Computed values

* BaMg2Bi2 (P-3m1), biaxially strained by -3% in the (0001) plane: PBE+D3(BJ) strain energy 14.85 meV atom⁻¹, average in-plane stress (tensile positive) -2.458 GPa
* RbBSe3 (P21/c), biaxially strained by +0.8% in the (100) plane: r2SCAN meta-GGA V/N 28 Å3/atom [expt.: unstrained RbBSe3 (P21/c): volume 26.77 Å³/atom (diffraction)]